Calculated properties

PrCu2Si2 (I4/mmm, #139) by r2SCAN => optical reflectivity R at 450 nm 48 %, optical reflectivity R at 550 nm 48 %, optical reflectivity R at 633 nm 53 %, optical reflectivity R at 650 nm 54 %
Pd2CuAu (P4/mmm, #123) by r2SCAN => 4d-projected local density of states at the Fermi level per eV per palladium atom 0.57, 3d-projected local density of states at the Fermi level per eV per copper atom 0.25, 5d-projected local density of states at the Fermi level per eV per gold atom 0.13
BaGeSe3 (Cmce, #64) by r2SCAN+rVV10 => energy above the ground-state hull 45 meV/atom, atomisation energy per atom 4.06 eV per atom, density ρ 5.14 g/cc; vs experiment: BaGeSe3 (orthorhombic): density = 4.93 g/cm³ (calculated from lattice parameters)
TiV2Au (Ama2, #40) by r2SCAN => paramagnetic Curie–Weiss temperature -976 K
Ti2CrNi9 (P4/mmm, #123) by r2SCAN => fractional change in magnetic moment per fractional change in volume 1.79, bulk modulus under hydrostatic loading 205 GPa
AgSe (Cmcm, #63) by r2SCAN+rVV10 => mean imaginary part of the interband dielectric function from 800 to 2500 nm 4.8
Ba2FeSbS5 (Pnma, #62) by HSE06 => computed smallest direct band-gap energy Eg,dir 2.30 eV, computed E_gap with SO coupling 2.25 eV; vs experiment: band gap = 0.95 eV (orthorhombic Pnma, powder, UV-vis-NIR absorption)
Zn3TeO6 (R3) by r2SCAN shifted to the HSE06 gap => RI at 589 nm (polarization ⊥ c) 2.02, refractive index at 589 nm for light polarized along c 2.00